Calculated properties

formula, space group, case, lab value, functional, remark, result
TiNbRu3Al, Amm2, "(010) slab, d_slab = 4.3 Å", -, PET-MAD-S 1.6 (machine-learned potential), -, surface energy per unit area 2.56 J m-2
Mg5Pt3, I4/mcm, "(101) slab, d_slab = 4.7 Å", -, N12, doubtful, N(E) within ~0.2 eV of E_F 0.408 states/eV per atom
RbMgSb, P4/nmm, -, -, TM, -, computed minimum vertical band gap 1.188 eV
MgGa2, P63/mmc, "(0001) slab, d_slab = 6.8 Å", -, DFT (r2SCAN), "doubtful: the cells may differ in a second way, such as a distortion that only some of them made, so their differences needn't come from the stated change", mean NN distance 2.671 Å; vertical distance between the film's topmost and bottommost nuclei 5.688 Å; minimum interatomic distance 2.576 Å
delta-titanium hydride, Fm-3m, -, volume = 7.42 Å³/atom (diffraction), DFT (LDA), -, volume 6.8 Å3/atom
CoNi4Cu, P4/mmm, -, -, EAM (force field), -, second-order elastic constant C44 115.4 GPa; Poisson's ratio (Hill) 0.298; v_L (polycrystal) 5.543 km s⁻¹; S-wave velocity of the polycrystalline material 2.974 km s⁻¹; Debye temperature from elastic constants 443.4 K
Ni5Cu, P4/mmm, "(101) surface, 7.2 Å film", -, PET-OMat-S (machine-learned potential), -, surface energy per unit area 2.25 J m-2
Ba3Si2As4, C2/c, "(001) slab, d_slab = 12.9 Å", -, HISS+SOC, -, computed minimum vertical band gap 1.674 eV
ordered MgTe0.25S0.75, Cm, -, -, DFT-PBEsol, -, E_form -1.23 eV atom⁻¹
Zn2Si2PSb3, C2, -, -, DFT (r2SCAN), doubtful, m_e* 0.19 m_0
V3Te2, I4/mmm, "two-dimensional structure, 2-layer slab", -, DFT (LDA), -, N(E) within ~0.2 eV of E_F 0.744 states/eV per atom
HoCu2In, Fm-3m, -, -, MACE-MPA-0 (machine-learned potential), -, E_form -0.34 eV atom⁻¹
MoReS3Se, P2/m, "two-dimensional structure, 2-layer slab", -, DFT (r2SCAN), -, N(E) within ~0.2 eV of E_F 0.495 states/eV per atom
UMn4P2, P42/mnm, "(001) slab, d_slab = 5.4 Å", -, PBEsol+SOC, doubtful, N(E) within ~0.2 eV of E_F 1.729 states/eV per atom; largest local magnetic moment (spin contribution) 2.399 μ_B; highest atom-resolved orbital moment m_L in absolute value 0.858 μ_B
In2GaAs2Sb, P1, -, -, hybrid DFT (HSE06), -, computed gap between the highest occupied and lowest unoccupied levels 0.086 eV
matlockite-type PbFI, -, -, -, GLLB-SC, -, computed bandgap 3.37 eV
Ti5Co, P63/mmc, -, -, PBEsol+DMFT, -, computed bandgap 0.00 eV
In2Ga3As4Sb, I-4m2, -, -, DFT (r2SCAN), -, lattice parameter along the a axis 4.190 Å; unit cell dimension c 29.79 Å; crystallographic density D_x 5.462 g/cm3; mean NN distance 2.547 Å; minimum interatomic distance 2.492 Å
BaLaSi2, Cmcm, "(100) slab, d_slab = 9.1 Å", -, DFT-PBEsol, -, vacuum work function 2.96 eV
Ga3Al3P2As4, Pmm2, "Si-on-Ga substitution (next to 3 As and 1 P), 1 out of 6", -, PBEsol+D3(BJ), doubtful: it includes the strain energy of another functional's geometry, energy of substitution 1.27 eV
Ge5Si, P2/m, "B-on-Si substitution, 1 out of 8", -, DFT (r2SCAN), -, lattice parameter along the a axis 6.852 Å; b-axis lattice constant 3.955 Å; unit cell dimension c 9.692 Å; average bond length at the dopant site (4 nearest neighbors) 2.145 Å; relative variation of the volume per atom -1.763 %
ordered Zr0.75Ti0.25As, P3m1, "neutral missing Zr atom (site 3 of 3), relative to the pure elements, supercell of 32 atoms", -, mBEEF, doubtful: it includes the strain energy of another functional's geometry, E_form 3.01 eV
Co3In7, Im-3m, "neutral Co-on-In antisite (7-fold site), 40-atom cell, In-rich", -, AM05, doubtful: it includes the strain energy of another functional's geometry, E_form 1.40 eV
Mg3HgTe3Se, R3m, -, -, LDA (VWN), -, computed bandgap 1.00 eV